hcp Zn (P63/mmc) (+2% strain along [0001], no Poisson relaxation) was studied in PBE, where its electronic DOS in a window of about ±0.2 eV centered on the Fermi energy equals 0.194 states/eV per atom and its axial stress under uniaxial loading (tensile positive) equals 2.333 GPa. LiTiO2 (R3m) was studied in LAK, where its electronic DOS in a window of about ±0.2 eV centered on the Fermi energy equals 0.398 states/eV per atom and its mean magnitude of the group velocity on the Fermi surface equals 3.809 10⁵ m/s. MoWTi2Si4 (Pm) (biaxially strained by +1% in the (001) plane) was studied in PBE, where its electronic DOS in a window of about ±0.2 eV centered on the Fermi energy equals 0.500 states/eV per atom, its ΔE vs. the undeformed cell equals 2.468 meV per atom and its average in-plane stress (σ_xx + σ_yy)/2 (tensile > 0) equals 3.082 GPa. Zr2GaNaO6 (P4/mmm) (with the lattice vectors of NaInZr2O6) was studied in PBEsol, where its electronic DOS in a window of about ±0.2 eV centered on the Fermi energy equals 0.490 states/eV per atom. Within PBEsol, Al4Pt (I4/m) is found to have an electronic DOS in a window of about ±0.2 eV centered on the Fermi energy of 0.376 states/eV per atom. Within revPBE, AlGaNSb (P3m1) is found to have an electronic DOS in a window of about ±0.2 eV centered on the Fermi energy of 0.348 states/eV per atom. A 2D slab of NiTe (+3.6% in-plane biaxial strain) was studied in LDA, where its electronic DOS in a window of about ±0.2 eV centered on the Fermi energy equals 0.941 states/eV per atom. Within PBEsol, Ru2Ta3 (P4/mmm) (biaxially strained by +1% in the (100) plane) is found to have an electronic DOS in a window of about ±0.2 eV centered on the Fermi energy of 0.964 states/eV per atom, a ΔE vs. the undeformed cell of 0.467 meV per atom and an average in-plane stress (σ_xx + σ_yy)/2 (tensile > 0) of 0.610 GPa. Experimentally, BiFeO3 (R3c) has an ordered moment of 3.7 μB (perovskite, for Fe, neutron diffraction). BiFeO3 (R3c) was studied in PBEsol (remark: not the ground state), where its electronic DOS in a window of about ±0.2 eV centered on the Fermi energy equals 0.646 states/eV per atom, its near-E_F spin polarization equals -59.62 % and its maximum site-projected spin moment equals 2.619 μ_B. CdSnTe2 (P-6m2) (P = 4 GPa) was studied in rev-vdW-DF2, where its electronic DOS in a window of about ±0.2 eV centered on the Fermi energy equals 0.481 states/eV per atom. C11b CuHf2 was studied in AM05, where its electronic DOS in a window of about ±0.2 eV centered on the Fermi energy equals 0.488 states/eV per atom and its mean magnitude of the group velocity on the Fermi surface equals 4.250 10⁵ m/s. Within GFN1-xTB (tight binding), PtTiSe4 (P-3m1) (+2% (0001) biaxial strain, out-of-plane dimension fixed) (remark: doubtful: it relaxed to a cell whose proportions differ from the given one's by over 8%) is found to have an electronic DOS in a window of about ±0.2 eV centered on the Fermi energy of 0.836 states/eV per atom, a ΔE vs. the undeformed cell of 6.741 meV per atom and an average in-plane stress (σ_xx + σ_yy)/2 (tensile > 0) of 2.760 GPa. TaTi (Cmmm) (+2.4% strain along [100], no Poisson relaxation) was studied in PBE, where its electronic DOS in a window of about ±0.2 eV centered on the Fermi energy equals 1.896 states/eV per atom, its mean magnitude of the group velocity on the Fermi surface equals 3.350 10⁵ m/s, its ΔE vs. the undeformed cell equals 5.309 meV per atom and its axial stress under uniaxial loading (tensile positive) equals 4.077 GPa. CuO (P42/mmc) (+2% strain along [110], no Poisson relaxation) was studied in r²SCAN, where its electronic DOS in a window of about ±0.2 eV centered on the Fermi energy equals 0.551 states/eV per atom, its mean magnitude of the group velocity on the Fermi surface equals 2.963 10⁵ m/s, its ΔE vs. the undeformed cell equals 2.130 meV per atom and its axial stress under uniaxial loading (tensile positive) equals 3.196 GPa. TiMoN2 (P-6m2) (on the lattice of HfMoN2) was studied in optB88-vdW, where its electronic DOS in a window of about ±0.2 eV centered on the Fermi energy equals 0.531 states/eV per atom and its mean magnitude of the group velocity on the Fermi surface equals 3.554 10⁵ m/s. Within LDA, PtPb2 (I4/mcm) is found to have an electronic DOS in a window of about ±0.2 eV centered on the Fermi energy of 0.542 states/eV per atom. Y2PCl3 (P4/mmm) was studied in PBE, where its electronic DOS in a window of about ±0.2 eV centered on the Fermi energy equals 0.248 states/eV per atom. Within PBEsol, CoCdO2 (R-3m) (biaxially strained by -1.2% in the (11-20) plane) is found to have an electronic DOS in a window of about ±0.2 eV centered on the Fermi energy of 0.955 states/eV per atom, a mean magnitude of the group velocity on the Fermi surface of 0.911 10⁵ m/s, a near-E_F spin polarization of -97.98 %, a maximum site-projected spin moment of 2.471 μ_B, a ΔE vs. the undeformed cell of 1.118 meV per atom and an average in-plane stress (σ_xx + σ_yy)/2 (tensile > 0) of -1.241 GPa. Within PBEsol, Ti4NbN5 (R-3m) is found to have an electronic DOS in a window of about ±0.2 eV centered on the Fermi energy of 0.431 states/eV per atom. Sn4Ag2HfCa (P4/mmm) was studied in PBE (remark: doubtful), where its electronic DOS in a window of about ±0.2 eV centered on the Fermi energy equals 0.424 states/eV per atom. IrHfCaSrO6 (I-4) was studied in r²SCAN, where its electronic DOS in a window of about ±0.2 eV centered on the Fermi energy equals 0.339 states/eV per atom, its near-E_F spin polarization equals -90.57 % and its maximum site-projected spin moment equals 0.623 μ_B. Within r²SCAN, Al4Cu2CoIr (Cmm2) (+0.75% uniaxial deformation along [010]) is found to have an electronic DOS in a window of about ±0.2 eV centered on the Fermi energy of 0.083 states/eV per atom. Al3Pt2 (P-3m1) (P = 16 GPa) was studied in PBEsol, where its electronic DOS in a window of about ±0.2 eV centered on the Fermi energy equals 0.165 states/eV per atom. Experiment gives Ag (Fm-3m) a shear modulus of 30.3 GPa (fcc), a Young's modulus of 83 GPa (bulk reference value), a C11 of 124 GPa (single crystal, 300 K) and a C12 of 93 GPa (single crystal, 300 K). Within SCAN, 3C-Ag is found to have an electronic DOS in a window of about ±0.2 eV centered on the Fermi energy of 0.254 states/eV per atom, a mean magnitude of the group velocity on the Fermi surface of 14.75 10⁵ m/s, a Hill shear modulus of 32.83 GPa, a polycrystalline Young's modulus (Hill) of 89.71 GPa, a c11 of 138.9 GPa and a c12 of 98.13 GPa. Within SCAN, Cu4AgNi (Cm) is found to have an electronic DOS in a window of about ±0.2 eV centered on the Fermi energy of 0.400 states/eV per atom. Within PW91, MoCrN2 (P3m1) (remark: doubtful) is found to have an electronic DOS in a window of about ±0.2 eV centered on the Fermi energy of 0.569 states/eV per atom. NbFeBa2O6 (P4/mmm) (+3% (001) biaxial strain, out-of-plane dimension fixed) was studied in LDA+U (remark: not the ground state), where its electronic DOS in a window of about ±0.2 eV centered on the Fermi energy equals 0.045 states/eV per atom, its near-E_F spin polarization equals 49.91 %, its maximum site-projected spin moment equals 4.239 μ_B, its ΔE vs. the undeformed cell equals 28.10 meV per atom and its average in-plane stress (σ_xx + σ_yy)/2 (tensile > 0) equals 11.02 GPa. Within optB88-vdW, In2Li3 (R-3m) is found to have an electronic DOS in a window of about ±0.2 eV centered on the Fermi energy of 0.221 states/eV per atom. HgKCl3 (Pm-3m) was studied in revPBE+D3(BJ) (remark: doubtful), where its electronic DOS in a window of about ±0.2 eV centered on the Fermi energy equals 0.052 states/eV per atom. TaCd3 (I4/mmm) (P = 8 GPa) was studied in optB88-vdW, where its electronic DOS in a window of about ±0.2 eV centered on the Fermi energy equals 0.804 states/eV per atom and its mean magnitude of the group velocity on the Fermi surface equals 3.544 10⁵ m/s. epsilon-Fe was studied in PBE (remark: doubtful), where its electronic DOS in a window of about ±0.2 eV centered on the Fermi energy equals 1.277 states/eV per atom and its mean magnitude of the group velocity on the Fermi surface equals 3.592 10⁵ m/s. 1T-PtSe2 was studied in PBE, where its electronic DOS in a window of about ±0.2 eV centered on the Fermi energy equals 0.250 states/eV per atom.